Calculated properties

MgPb₅Se₆ in R32 | GGA-PBEsol | volume: 33.0 Å³ per atom
Nb8Mn in I4/mmm | GGA-PBEsol | volume: 16.7 Å³ per atom
SnCdSSe in P2/m | r²SCAN | volume: 23.9 Å³ per atom
InCuFe₂S₄ in I4̄2m, (001) in-plane biaxial strain of -0.75% | GGA-PBEsol | volume: 18.7 Å³ per atom
Pb₃SeTe₂ in Cmmm, under an applied pressure of 8 GPa | PET-OMat-S (machine-learned potential) | volume: 26.4 Å³ per atom
MgBeMn2Te4 in R3m | r²SCAN (remark: not the ground state) | volume: 30.2 Å³ per atom
SiS₂ (silicon disulfide) in P6₃/mmc | rVV10 | volume: 18.6 Å³ per atom; vs experimental value: SiS2 (I-42d): volume = 21.34 Å³/atom (diffraction)
C₇H₈O in P2₁ | rVV10 | volume: 8.9 Å³ per atom; vs experimental value: volume = 9.56 Å³/atom (210 K, diffraction)
Ag₅Pd₃Al in Imm2 | CHGNet 0.3.0 (machine-learned potential) | volume: 16.7 Å³ per atom
Co₂ZrSi₂ in I4/mmm, (100) in-plane biaxial strain of +1.5% | r²SCAN | volume: 13.5 Å³ per atom
NaTbS₂ in R3̄m | r²SCAN | volume: 22.7 Å³ per atom
La₄CoBi₂ in P2₁/m | HSE12 | volume: 32.1 Å³ per atom
In₅GaAlN₇ in R3m | GGA-PBEsol | volume: 11.5 Å³ per atom
Cd2V3O8 in C2/m | r²SCAN | volume: 11.8 Å³ per atom
CdHgZn2Te4 in Amm2, Cm order with 46% unlike pairs | Stillinger-Weber (force field) | volume: 31.0 Å³ per atom
Ni₃PdPt₄Sn₄ in Cm | GGA-PBEsol | volume: 16.0 Å³ per atom
VOF₃ (vanadium oxytrifluoride) in Aem2 | vdW-DF3-opt1 | volume: 12.3 Å³ per atom; vs experimental value: VOF3 (P21/c): volume = 13.02 Å³/atom (183 K, diffraction)
LaYO₃ (lanthanum yttrium oxide) in P6̄m2, (0001) in-plane biaxial strain of -1.6% | LDA | volume: 19.3 Å³ per atom
Sc₂CoAl₄Ge₂ in I4/mmm | HSE06 | volume: 16.7 Å³ per atom
ScZnAlSn in Pmmm | r²SCAN | volume: 18.6 Å³ per atom
Li₂Ga₂Se₃Te in C2 | vdW-DF3-opt2 | volume: 24.7 Å³ per atom
Ti₃Nb₂V₂N₇ in R3m, under an applied pressure of 20 GPa | GFN1-xTB (tight binding) | volume: 7.7 Å³ per atom
PtS (platinum(II) sulfide) in P4₂/m, (100) in-plane biaxial strain of +2% | GGA-PBEsol | volume: 17.1 Å³ per atom; vs experimental value: unstrained PtS (P42/mmc): volume = 18.36 Å³/atom (diffraction)
Mn₂Ga₅ in P4/mbm, under an applied pressure of 6 GPa | GGA-PBEsol | volume: 13.7 Å³ per atom; vs experimental value: Mn2Ga5 (P4/mbm) at ambient pressure: volume = 15.19 Å³/atom (293 K, diffraction)